| Compound | Symmetry | System | Method | Remark | Result | experiment |
|---|---|---|---|---|---|---|
| Cd₂ZnS₂Se | Cm, monoclinic | Cd_{Zn} (q = 0) (site 1 of 2), 24 atoms per supercell | HSE | - | calculated width of the largest electronic gap close to E_F 1.890 eV; calculated ε(lowest unoccupied) − ε(highest occupied) 1.890 eV | - |
| Cs₃CoH₆ | Fm-3m, cubic | v_{H} (q = 0), 30 atoms per supercell | DSH | - | calculated width of the largest electronic gap close to E_F 4.015 eV; calculated ε(lowest unoccupied) − ε(highest occupied) 4.015 eV; total spin moment m_s of the cell 1 Bohr magnetons; highest spin magnetic moment among all atomic sites 1.018 Bohr magnetons | - |
| KNaPdSe₂ | Cmc2₁, orthorhombic | Ag_{Pd}, substitution level 1/6 | GGA-PBEsol | - | calculated width of the largest electronic gap close to E_F 0.466 eV; calculated ε(lowest unoccupied) − ε(highest occupied) 0.101 eV | - |
| post-perovskite magnesium metagermanate | Cmcm, orthorhombic | - | HSE | - | calculated width of the largest electronic gap close to E_F 4.715 eV; calculated ε(lowest unoccupied) − ε(highest occupied) 4.715 eV | MgGeO3 (Pbca): optical gap 5.68 eV (polycrystal, 295 K, diffuse reflectance) |
| Cu3NbS2Te2 | Cmm2 | Bi substituting for Te, 1 in 8 | HSE | - | calculated width of the largest electronic gap close to E_F 1.276 eV; calculated ε(lowest unoccupied) − ε(highest occupied) 0.000 eV | - |
| hexagonal zinc indium sulfide | P-3m1, trigonal | Hg_{In} (6-fold site), substitution level 1/12 | HSE06+D3(BJ) | doubtful | calculated width of the largest electronic gap close to E_F 0.691 eV; total spin moment m_s of the cell 1 Bohr magnetons | undoped ZnIn2S4 (hexagonal, P63mc): band gap 2.5 eV (powder, 300 K, UV-Vis diffuse reflectance) |
| In₄Ga₄Se₇Te | Pm, monoclinic | - | r²SCAN0 | - | calculated width of the largest electronic gap close to E_F 2.104 eV; calculated ε(lowest unoccupied) − ε(highest occupied) 2.104 eV | - |
| tetragonal scheelite bismuth vanadate | - | - | HSE | - | calculated width of the largest electronic gap close to E_F 3.411 eV; calculated ε(lowest unoccupied) − ε(highest occupied) 3.411 eV | - |
| BaCa₂P₂ | P-3m1, trigonal | v_{Ca} (q = 0), 45 atoms per supercell | PBEsol+D3(BJ) | - | calculated width of the largest electronic gap close to E_F 1.369 eV; calculated ε(lowest unoccupied) − ε(highest occupied) 0.033 eV | - |
| Y₂TaNbO₈ | P1, triclinic | - | vdW-DF3-opt1 | - | calculated width of the largest electronic gap close to E_F 3.481 eV; calculated ε(lowest unoccupied) − ε(highest occupied) 3.481 eV | - |
| beta-magnesium molybdate | C2/m, monoclinic | Zn_{Mo} (site 2 of 2), substitution level 1/4 | r²SCAN+rVV10 | doubtful | calculated width of the largest electronic gap close to E_F 1.916 eV | undoped MgMoO4 (C2/m): band gap 4.97 eV (single crystal, optical absorption edge) |
| nickel orthosilicate spinel | - | Au_{Ni}, substitution level 1/16 | GGA-PBEsol | doubtful: the cell isn't fully relaxed | calculated width of the largest electronic gap close to E_F 0.267 eV; calculated ε(lowest unoccupied) − ε(highest occupied) 0.000 eV | - |
| SrPtWO₆ | P312, trigonal | Heᵢ (q = 0), 27 atoms per supercell | HSE | - | calculated width of the largest electronic gap close to E_F 3.494 eV; calculated ε(lowest unoccupied) − ε(highest occupied) 3.494 eV | - |
| LiB6C | Amm2 | - | HSE | - | calculated width of the largest electronic gap close to E_F 2.083 eV; calculated ε(lowest unoccupied) − ε(highest occupied) 2.083 eV | - |
| Sr₃InCrO₆ | R-3c, rhombohedral | - | DD-RSH-CAM | not the ground state | calculated width of the largest electronic gap close to E_F 5.402 eV; calculated ε(lowest unoccupied) − ε(highest occupied) 5.402 eV; highest spin magnetic moment among all atomic sites 2.677 Bohr magnetons | - |
| Lu₄Zr₃O₁₂ | P1, triclinic | - | GGA-PBEsol | - | calculated width of the largest electronic gap close to E_F 4.150 eV; calculated ε(lowest unoccupied) − ε(highest occupied) 4.150 eV | - |
| Sn₂TiO₄ | P4₂/mbc, tetragonal | Sc_{Ti}, substitution level 1/4 | HSE | - | calculated width of the largest electronic gap close to E_F 1.742 eV; calculated ε(lowest unoccupied) − ε(highest occupied) 0.000 eV | undoped Sn2TiO4 (P42/mbc): band gap 1.5 eV (powder, surface photovoltage spectroscopy) |
| Na2Ga2SSe3 | C2 | - | DD-RSH-CAM | - | calculated width of the largest electronic gap close to E_F 3.763 eV; calculated ε(lowest unoccupied) − ε(highest occupied) 3.763 eV | - |
| Ca₄BiTe₂Br | I4/mmm, tetragonal | As_{Bi}, substitution level 1/5 | MS2 | - | calculated width of the largest electronic gap close to E_F 1.380 eV; calculated ε(lowest unoccupied) − ε(highest occupied) 1.380 eV | - |
| orthorhombic potassium niobate | - | - | MS-PBEl | - | calculated width of the largest electronic gap close to E_F 2.341 eV; calculated ε(lowest unoccupied) − ε(highest occupied) 2.341 eV | - |
| SnGe₇SeTe₇ | P1, triclinic | - | HSE | - | calculated width of the largest electronic gap close to E_F 0.296 eV; calculated ε(lowest unoccupied) − ε(highest occupied) 0.296 eV | - |
| ZnMoF₆ | - | 2D form | HSE | - | calculated width of the largest electronic gap close to E_F 2.841 eV; calculated ε(lowest unoccupied) − ε(highest occupied) 2.303 eV; highest spin magnetic moment among all atomic sites 1.748 Bohr magnetons | - |
| Ca4Al6O13 | I-43m | - | AK13 | - | calculated width of the largest electronic gap close to E_F 7.138 eV; calculated ε(lowest unoccupied) − ε(highest occupied) 7.138 eV | - |
| hexagonal BaTiO3 | P63/mmc | Cr substituting for Ti (site 1 of 2), 1 in 6 | r²SCAN | - | calculated width of the largest electronic gap close to E_F 1.696 eV; calculated ε(lowest unoccupied) − ε(highest occupied) 0.000 eV | undoped BaTiO3 (tetragonal, P4mm): band gap 3.3 eV |